formula, symmetry, functional, average volume per atom [Å^3/atom], expt.
Mg19OsS20, "Pmmm, orthorhombic", r2SCAN+rVV10, 17, -
FeAlSi, "I4mm, tetragonal", r²SCAN, 12, -
Rb11Na6MoBi5Cl, "P31m, trigonal", r2SCAN+rVV10, 43, -
CaGa2Te4, "I-4, tetragonal", r²SCAN, 34, -
CsAg7Bi8F32, I4/mmm, GGA-PBEsol, 16, -
CuHg2PCl2, Fdd2, HSE, 28, -
RbSbS2, "C2/c, monoclinic", r2SCAN+rVV10, 32, RbSbS2 (P1): volume 29.52 Å³/atom (diffraction)
Ru3GaAs2, "P212121, orthorhombic", r2SCAN+rVV10, 15, -
NaAuIn3Sn, "Cmcm, orthorhombic", r²SCAN, 25, -
KIn(O2)F2, "P42/mmc, tetragonal", r²SCAN, 13, -
SiOS3, "R-3, rhombohedral", r2SCAN+rVV10, 22, -
YPdCu4, "F-43m, cubic", r²SCAN, 14, -
InGa3S5, "P21, monoclinic", r2SCAN+rVV10, 23, -
Ce4PdO9, "Fmmm, orthorhombic", r²SCAN, 13, -
Cs4SnTe3Se, "Pnma, orthorhombic", r²SCAN, 51, -
CsTi4AsO2Te2, P4/mmm, r²SCAN, 21, -